Simulation summary

- willemite-II Si3N4 (I-43d), +3.38% shear strain between [001] and [110]: DFT-PBE energy relative to the unstrained cell 7.312 meV/atom, shear stress 7.088 GPa
- CuCo2AlO4 (C2/m), -2% biaxial strain in the (001) plane: DFT-PBE density of states within about 0.2 eV of the Fermi level 0.338 states/eV per atom, energy relative to the unstrained cell 9.383 meV/atom, mean in-plane stress, positive in tension -7.242 GPa
- hcp Co (P63/mmc), at 5 GPa: DFT (LDA) density of states within about 0.2 eV of the Fermi level 0.894 states/eV per atom, spin polarisation near the Fermi level -51.27 %, largest spin moment on one atom 1.571 μB; vs experimental value: Co (P63/mmc) at ambient pressure: ordered moment 1.71 μB (powder, for Co)
- SnCuPF (P4/mmm): DFT-PBE (remark: without LO-TO splitting) highest zone-center phonon frequency 366 cm-1
- Cu2MnBr6, freestanding sheet, +1.5% biaxial strain in its plane: DFT-PBE electron affinity 5.97 eV
- Al6P5As (P-4m2), at 3 GPa: DFT-PBEsol (remark: without LO-TO splitting) highest zone-center phonon frequency 488 cm-1
- MoTe2, freestanding sheet, +3.6% biaxial strain in its plane: HSE06@PBE calculated smallest direct gap 1.405 eV
- SnMgSe2 (P-6m2): rev-vdW-DF2 volume 33.2 Å³/atom
- ZrTaCu2 (P4mm): EAM (force field) elastic constant C44 75.57 GPa
- GeSi4C7 (P-6): PET-MAD-S 1.6+D3(BJ) (machine-learned potential) (remark: doubtful: it relaxed to a cell whose proportions differ from the given one's by over 8%) formation energy 0.39 eV/atom
- GaB2N2As (P3m1), at 7.5 GPa: PET-OMat-S (machine-learned potential) volume 10.2 Å³/atom
- GaAlNP (P3m1), -0.8% biaxial strain in the (0001) plane: DFT-r2SCAN energy relative to the unstrained cell 1.548 meV/atom, mean in-plane stress, positive in tension -2.070 GPa
- GaAl2N2Sb (P21): DFT-PBE formation energy -0.46 eV/atom
- CaCdS2O8 (Amm2), +2.4% uniaxial strain along [100]: DFT-PBEsol longest distance from O to its first shell of neighbours 1.496 Å, mean transverse strain -0.460 %
- NiCu2 (I4/mmm): DFT-PBE (remark: without LO-TO splitting) highest zone-center phonon frequency 242 cm-1
- ZrTiO4 (Pmn21), -1% biaxial strain in the (001) plane: DFT-PBE (remark: doubtful) hole mass (harmonic mean over directions) 3.553 m_e
- InScO3 (R32): DFT-PBE bulk modulus 163 GPa
- Ge7C (Amm2): PW91 volume 21.0 Å³/atom
- HfO2 (Pa-3), at 3 GPa: LAK calculated smallest direct gap 5.071 eV; vs experimental value: HfO2 (monoclinic, P21/c) at ambient pressure: smallest direct gap 5.61 eV (powder, 300 K, diffuse reflectance)
- MgZn7S6Se2 (P3m1), +1.5% biaxial strain in the (0001) plane: DFT-PBEsol mean electron effective mass 0.15 m_e
- Tl2CO3 (C2/m): HSE06@PBE calculated band gap 3.72 eV
- RuIrSi4 (R-3m), at 2.5 GPa: DFT-PBEsol volume 14.8 Å³/atom
- CaGaGeH (P3m1), -1% biaxial strain in the (0001) plane: DFT (LDA) lowest optical phonon at the zone centre (negative if imaginary) 158.4 cm⁻¹
- Ga5AlP3As3 (Pmm2): DFT-PBE (remark: doubtful: it includes the strain energy of another functional's geometry) formation energy -0.41 eV/atom
- Hf2Zr2CN3 (R3m): r2SCAN+rVV10 density of states within about 0.2 eV of the Fermi level 0.271 states/eV per atom
- SnSi2O6 (C222), +3% biaxial strain in the (100) plane: PW91 calculated smallest direct gap 2.776 eV
- Cs2SnGeCl6 (P4/mmm): PET-MAD-S 1.6 (machine-learned potential) lowest optical phonon at the zone centre (negative if imaginary) -163.2 cm⁻¹
- Ti2ZrN3 (P2/m): DFT-r2SCAN volume 10.5 Å³/atom
- InGaAl2S6 (R3): MACE-MPA-0+D3(BJ) (machine-learned potential) (remark: without LO-TO splitting) highest zone-center phonon frequency 366 cm-1
- GaInN2 (Cm): DFT-r2SCAN mean electron effective mass 0.07 m_e
- Hf2ZrVO8 (Cmmm), -3.6% biaxial strain in the (001) plane: DFT-r2SCAN (remark: doubtful) energy relative to the unstrained cell 38.69 meV/atom
- In3Al3Sb3PAs2 (Cm): DFT-PBEsol volume 27.9 Å³/atom